First-principles data

Calculations on Mg5Pd2Pt4Hg(001) (P4/mmm) with the study of adsorption in BEEF-vdW (on RPBE's structures) yield a BEEF-vdW ensemble uncertainty in the H adsorption energy of 0.12 eV.
With r2SCAN+rVV10, we obtain for NaTaB3(0001) (R-3m) an E_surf of 0.59 J m⁻².
With r2SCAN, we obtain for Ca2HgGa(110) (Fm-3m) (remark: on (110), N next to Ca, H to Ga) a final-state energy for NH3 dissociation onto adjacent sites (r2SCAN) of -1.14 eV.
Calculations on RbCa2Mo2O8(OH)·H2O (P1) with HSE06 yield a V/N of 14.8 Å^3/atom.
Calculations on LaInN2(100) (Pnma) with r2SCAN yield an E_surf of 1.34 J m⁻².
Calculations on hydrogen at an interstitial site (H_i) in TaMo3Si8 (P4/mmm) with r2SCAN yield a binding energy of a single interstitial H atom of -0.82 eV, a V(host + one H atom) − V(host) of 2.5 Å^3 and a change in total magnetization of the cell upon insertion of one H atom of 0.00 Bohr magnetons.
Calculations on MgCdZn2Se4 (I-42m) with HSE06 yield a computed band gap of 2.43 eV.
With r2SCAN, we obtain for MgZn2O3 (Cmc21) a volumetric mass density of 4.76 g/cm³, a decomposition energy ΔEd (compound minus competing phases) of 34 meV per atom and a cohesive energy (E_coh) of 4.23 eV/atom.
Calculations on In2GaAlO6 (Cm) with r2SCAN yield a modulus of rigidity (G) of 67 GPa and a modulus of elasticity of 175 GPa.
Calculations on Li2SrRuSi (P4/nmm) with r2SCAN yield a V/N of 22.6 Å^3/atom.
With r2SCAN, we obtain for vanadium(II) phosphate (V3(PO4)2) (P21/c) a largest local moment of 2.23 Bohr magnetons, a magnetisation μ0M of 0.00 T and an energy change from FM to the most stable non-FM ordering of -49 meV per magnetic atom.
With r2SCAN+rVV10, we obtain for Nb3SbSe6 (P6322) a heat of formation of -0.85 eV/atom.
With r2SCAN, we obtain for KBaTa2Si6O18 (P312) (remark: the magnetic order is undecided) a largest local moment of 0.39 Bohr magnetons, a magnetisation μ0M of 0.03 T and an energy change from FM to the most stable non-FM ordering of 0.0 meV per magnetic atom.
With r2SCAN, we obtain for BaCu9Al4 (R-3m) a net spin moment of 0.00 Bohr magnetons per atom.
Calculations on Sr2Ga2Se5 (Pna21) with r2SCAN yield a V/N of 28.0 Å^3/atom.
With r2SCAN+U ΔSCF, scaled to measurement, we obtain for Li2Sr3CaY2Mg10N12 (C2/m) an estimated lowest 4f→5d absorption energy of Ce³⁺ of 1.64 eV.
Calculations on Cu3ZnAlSnO6 (C2) with r2SCAN yield a net spin moment of 0.00 Bohr magnetons per atom.
Calculations on the (100) surface of BePtBr6 (C2221) with r2SCAN yield an E_surf of 0.01 J m⁻².
Calculations on CoRhZnTe (P-4m2) with r2SCAN yield a net spin moment of 0.00 Bohr magnetons per atom.
Calculations on Hf4Ta2TlB8Bi (C2/c) with r2SCAN yield an elongation of the Wulff polyhedron of 1.13, an equilibrium crystal shape (ECS) flatness of 8.54, an area fraction of the dominant facet family in the Wulff shape of 83 %, an area-weighted mean surface energy from the Wulff construction of 0.56 J m⁻² and a sphericity Ψ of the equilibrium particle shape of 0.46.
With r2SCAN, we obtain for Ac2BiO2 (I4/mmm) a volumetric mass density of 8.84 g/cm³, a decomposition energy ΔEd (compound minus competing phases) of -106 meV per atom, a cohesive energy (E_coh) of 5.89 eV/atom and a DOS at EF of 0.17 per eV per atom.
With r2SCAN, we obtain for Y3UGe3 (R3c) a volumetric mass density of 6.86 g/cm³, a cohesive energy (E_coh) of 5.03 eV/atom and a DOS at EF of 0.124 per eV per atom.
With r2SCAN, we obtain for Ni3RhPt2 (Cmmm) a bulk modulus K of 232 GPa.
Calculations on ThSbSe (P4/nmm) with r2SCAN yield a V/N of 26.9 Å^3/atom.
Calculations on BaSrScWO5N (Imm2) with r2SCAN yield a V/N of 13.6 Å^3/atom.
Calculations on indium(III) selenide (In2Se3) (Cm) with r2SCAN+rVV10 yield a bulk modulus K of 37 GPa. In the lab, In2Se3 (beta' (monoclinic, layered), C2/m) shows a bulk modulus of 41.7 GPa (powder, synchrotron XRD in diamond anvil cell).
With the study of adsorption in HSE06+D4 (starting from r2SCAN's structures), we obtain for the (111) face of copper germanide (Cu3Ge) (Pm-3m) an adsorption energy of sulfur from HSE06 with the D4 dispersion correction of -0.90 eV.
Calculations on BiPaO4 (I41/amd) (ion: O, by: vacancy, directions: 3) with r2SCAN (on a learned potential's structures, which DFT didn't relax again where its forces were small, with any size correction from that potential's own relaxations) yield an activation barrier for oxygen vacancy migration in three dimensions of 0.63 eV.
Calculations on IrSiTe(110) (C2/c) with r2SCAN+rVV10 yield a workfunction of 4.84 eV.
Calculations on NiRh2Bi6(102) (P21/c) (spin-restricted) with r2SCAN yield an E_surf of 0.70 J m⁻².
Calculations on Ba2Sr4La3W6N18 (Immm) with r2SCAN yield a net spin moment of 0.00 Bohr magnetons per atom.
Calculations on BaIr2P2(20-21) (P3221) with r2SCAN (remark: may be polar) yield an E_surf of 1.08 J m⁻².